DFT results

1. tetragonal AuMn2CrN (space group P4/mmm, #123): DFT (r2SCAN) (remark: doubtful) bulk modulus B 144 GPa
2. CHN (space group I4mm), at 2 GPa: PET-OMAD-S+D3(BJ) (machine-learned potential) volume per atom 10.4 Å³/atom
3. trigonal Al2Ga4As3Sb3 (space group P3m1, #156), ε_biax = +3% in the (0001) plane: DFT (r2SCAN) volume per atom 27.1 Å³/atom
4. orthorhombic C2Br3N (space group Cmc21, #36), at 3 GPa: N12-SX calculated minimum direct band gap 3.891 eV
5. rhombohedral SnAg2Cl6 (space group R-3, #148), ε_biax = -1% in the (0001) plane: r2SCAN+D3(BJ) strain energy 1.207 meV/atom, mean biaxial stress (tension positive) -0.642 GPa
6. BaAu3Ge (space group I4mm): DFT-PBEsol calculated VBM–CBM gap 0.00 eV
7. tetragonal FeW2B2 (space group P4/mbm, #127), +1.5% strain applied along the [001] axis: DFT (LDA) D(E) averaged from about 0.2 eV below to about 0.2 eV above E_F 0.599 states/eV per atom, DOS spin polarization near E_F -48.86 %, largest on-site spin moment 1.232 Bohr magnetons, strain energy 2.391 meV/atom, stress along the uniaxial loading direction (positive for tension) 4.014 GPa
8. cubic In4Pt4Co4Zr3Hf (space group P-43m, #215), uudd state: DFT-PBEsol D(E) averaged from about 0.4 eV below to about 0.4 eV above E_F 0.691 states/eV per atom, largest on-site spin moment 1.298 Bohr magnetons
9. TaWCo6 (space group Pmm2), +2% biaxial strain in the (001) plane: DFT-PBEsol distance from W to its farthest first-shell neighbor 2.595 Å, lattice strain perpendicular to the (001) planes -1.597 %
10. cristobalite-type germanium oxide (space group P41212, #92), +1% strain applied along the [100] axis: DFT-PBEsol calculated VBM–CBM gap 3.38 eV [observed: unstrained GeO2 (rutile, P42/mnm): band gap = 4.68 eV (10 K, optical absorption)]
11. triclinic C16H4Br4N4 (space group P-1, #2): HSE06+D3 (remark: doubtful) electron effective mass m* 3.62 m_e
12. B3AlN3As (space group Pmm2): GFN1-xTB (tight binding) volume per atom 9.8 Å³/atom